Simulation summary

Formula, Symmetry, Case, Method, Remark, Result, measured
NbRb3O4, I-42m, -, SevenNet-l3i5 (machine-learned potential), -, elastic constant C44 9.83 GPa; Poisson's ratio from the Hill-averaged bulk and shear moduli 0.377; polycrystalline longitudinal sound velocity 3.477 km s⁻¹; polycrystalline transverse sound velocity 1.546 km s⁻¹; Debye characteristic temperature from elastic data 177.5 K, -
CO, Pnma, -, r²SCAN+D3(BJ), -, electron effective mass m* 1.38 m₀, -
La2AsBi, P4/mmm, -, SG4, doubtful: it includes the strain energy of another functional's geometry, energy relative to the R-3m ordering 57.07 meV per atom, -
Al2SSe2, I41md, -2.4% uniaxial strain along [110], DFT-r2SCAN, -, cell volume per atom 27 Å³/atom, -
Co5IrSc6, Cmmm, +4.5% uniaxial strain along [001], DFT-HSE06, -, theoretical Eg 0.0 eV, -
wurtzite-derived Mg2PN3, -, -1.2% uniaxial strain along [010], DFT-r2SCAN, -, cell volume per atom 11 Å³/atom, unstrained Mg2PN3 (Cmc21): volume 10.87 Å³/atom (diffraction)
InPdZrLi, P-43m, -, DFT-r2SCAN, -, theoretical Eg 0.0 eV, -
C10H12As2, P-1, -, PET-OMat-S+D3(BJ) (machine-learned potential), -, frequency of the lowest Γ-point optical mode (negative values denote imaginary frequencies) 40.73 cm^-1, -
In3Se2S, P3m1, -, HSE06+D3, -, theoretical Eg 1.4 eV, -
Ge3Si, C2/m, +1% uniaxial strain along [100], DFT-PBEsol, doubtful: the gap is so narrow that the bands may be inverted, electron effective mass m* 0.11 m₀, -
ZnHgMg2S4, Cm, -3% biaxial strain in the (010) plane, DFT-HSE06, -, longest center-to-vertex distance in the Zn coordination polyhedron 2.378 Å; lattice strain perpendicular to the (010) planes 2.902 %, -
SrNiSeO6, P312, on the lattice of SrNiTeO6, PBEsol+DMFT, -, largest local d moment surviving at long times in the paramagnet 0.000 μ_B; largest equal-time local magnetic moment of any d shell 1.196 μ_B, -
In4CuAu2, R-3m, -, PET-OMat-S (machine-learned potential), -, G_Hill 13.95 GPa; Hill-averaged Young's modulus 39.03 GPa; elastic constant C11 74.73 GPa; elastic constant C12 62.26 GPa; elastic constant C13 47.41 GPa; elastic constant C33 119.4 GPa, -
C16H11IO, P1, -, r²SCAN+D3(BJ), -, longest center-to-vertex distance in the C coordination polyhedron 1.504 Å, -
LiAg2SbS4, I-42m, -, PET-OMAD-S+D3(BJ) (machine-learned potential), -, frequency of the lowest Γ-point optical mode (negative values denote imaginary frequencies) 42.59 cm^-1, -
RhCoCl6, R-3, at 12 GPa, DFT-HSE06, -, net magnetic moment μ 0.0 μB per atom, -
CoFeBi2O8, Cmmm, +0.75% biaxial strain in the (100) plane, DFT-r2SCAN, -, a 6.485 Å; unit-cell parameter b 6.580 Å; lattice parameter c 6.618 Å; calculated density 7.769 g/cm³; mean nearest-neighbor separation 1.931 Å; shortest Bi nearest-neighbour distance 2.130 Å, -
TiV2CrN4, Imma, Imma order with 62% unlike pairs, SOGGA, doubtful: it includes the strain energy of another functional's geometry, formation energy per atom -1.2 eV per atom, -
ZrHf3N4, Cmmm, -, MACE-MPA-0 (machine-learned potential), -, frequency of the lowest Γ-point optical mode (negative values denote imaginary frequencies) 82.20 cm^-1, -
Pt3Ti, Pmmn, -, DFT-r2SCAN, doubtful: two programs disagree under PBEsol, refractive index at 589 nm 4.921; refractive index at 193 nm 1.151, -
Sn2Ta2NiCo6, P3m1, -, MACE-MPA-0 (machine-learned potential), -, cell volume per atom 14 Å³/atom, -
Ni2Co4Nb5Ta, Imm2, -, PET-OMat-S (machine-learned potential), without LO-TO splitting, highest Γ-point phonon frequency 254 cm^-1, -
GaCoRuTa, F-43m, -, PET-OMat-S (machine-learned potential), -, cell volume per atom 14 Å³/atom, -
Cu2SrO3, Pmmn, -1% uniaxial strain along [001], PET-OMat-S (machine-learned potential), -, cell volume per atom 14 Å³/atom, -